Simulation summary

crystal & symmetry & system & functional & remark & cell volume per atom [A^3/atom] & measured \\
\hline
NbSi2CGe2 & Imm2, orthorhombic & - & PET-OMat-S (machine-learned potential) & - & 17.9 & - \\
intermetallic Nb3Ru2Al7 & Fmmm, orthorhombic & -1% biaxial strain in the (100) plane & r²SCAN & - & 15.2 & - \\
RbPbI2Br & P4/mmm, tetragonal & at 2 GPa & SCAN & - & 43.0 & - \\
trigonal Se & P3_121, trigonal & - & GGA-PBEsol & doubtful: it relaxed to a cell whose proportions differ from the given one's by over 8% & 23.9 & volume = 27.10 Å³/atom (diffraction) \\
ordered In0.75Ga0.25Se & Cm, monoclinic & +3.6% uniaxial strain along [010] & r2SCAN+D3(BJ)-ATM & - & 28.9 & - \\
Mn2CuCoGe2 (manganese copper cobalt germanide) & P-6m2, hexagonal & +1.6% uniaxial strain along [1-100] & MACE-MPA-0 (machine-learned potential) & - & 13.3 & - \\
Pb2ZrTiO6 & Pmm2 & +1.2% biaxial strain in the (001) plane & GGA-PBE & - & 14.3 & - \\
ordered Sn0.5Ge0.5N & Ima2, orthorhombic & - & GGA-PBE & - & 14.4 & - \\